First-principles data

Y₄Cu₄O₉ (space group Pmm2) by r2SCAN+U -> largest atomic magnetic moment 0.58 μB, saturation magnetisation μ_0M_s 0.00 T, energy advantage of parallel spin alignment over the best alternative arrangement -65 meV per magnetic atom
Ba₃Ca₄Gd₃Lu₃NiTe₁₂ (space group R3) by r2SCAN (remark: the magnetic order is undecided) -> largest atomic magnetic moment 7.07 μB, saturation magnetisation μ_0M_s 0.09 T, energy advantage of parallel spin alignment over the best alternative arrangement -16 meV per magnetic atom
FeZnGaGe (space group P2₁/c) by r2SCAN (remark: the magnetic order is undecided) -> largest atomic magnetic moment 0.69 μB, saturation magnetisation μ_0M_s 0.00 T, magnitude of the spin polarisation of the Fermi-level density of states 0.00 %, energy advantage of parallel spin alignment over the best alternative arrangement -3.6 meV per magnetic atom
Li₂Mn₂GaTe₅ (space group Cc) by r2SCAN -> largest atomic magnetic moment 4.27 μB, saturation magnetisation μ_0M_s 0.34 T, magnitude of the spin polarisation of the Fermi-level density of states 100 %, energy advantage of parallel spin alignment over the best alternative arrangement 22 meV per magnetic atom
AlCO₄ (space group P-1) by r2SCAN+rVV10 -> largest atomic magnetic moment 0.59 μB, saturation magnetisation μ_0M_s 0.03 T, energy advantage of parallel spin alignment over the best alternative arrangement -3 meV per magnetic atom
Li2Mn2GeO5 (space group P21) by r2SCAN -> largest atomic magnetic moment 3.89 μB, saturation magnetisation μ_0M_s 0.00 T, energy advantage of parallel spin alignment over the best alternative arrangement -101 meV per magnetic atom
infinite-layer SrFeO₂ by r2SCAN+U -> largest atomic magnetic moment 3.38 μB, saturation magnetisation μ_0M_s 0.00 T, energy advantage of parallel spin alignment over the best alternative arrangement -130 meV per magnetic atom [measured: ordered moment 3.6 μB (for Fe, 10 K, neutron powder diffraction)]
CoScVS₄ (space group Cm) by r2SCAN+rVV10 -> largest atomic magnetic moment 2.17 μB, saturation magnetisation μ_0M_s 0.00 T, energy advantage of parallel spin alignment over the best alternative arrangement -43 meV per magnetic atom
Ti₂VO₅ (space group Cc) by HSE06 -> largest atomic magnetic moment 1.96 μB, saturation magnetisation μ_0M_s 0.00 T, energy advantage of parallel spin alignment over the best alternative arrangement -32 meV per magnetic atom
ZnHfRuO6 (space group P-421m) by r2SCAN+rVV10 (remark: the magnetic order is undecided) -> largest atomic magnetic moment 1.05 μB, saturation magnetisation μ_0M_s 0.23 T, magnitude of the spin polarisation of the Fermi-level density of states 100 %, energy advantage of parallel spin alignment over the best alternative arrangement 2 meV per magnetic atom
FeGaMoO₆ (space group P-6m2) by r2SCAN+U -> largest atomic magnetic moment 3.85 μB, saturation magnetisation μ_0M_s 0.00 T, energy advantage of parallel spin alignment over the best alternative arrangement -211 meV per magnetic atom
Ti₄MoNi₃ (space group P4/mmm) by r2SCAN -> largest atomic magnetic moment 0.62 μB, saturation magnetisation μ_0M_s 0.00 T, magnitude of the spin polarisation of the Fermi-level density of states 0.00 %, energy advantage of parallel spin alignment over the best alternative arrangement -12.7 meV per magnetic atom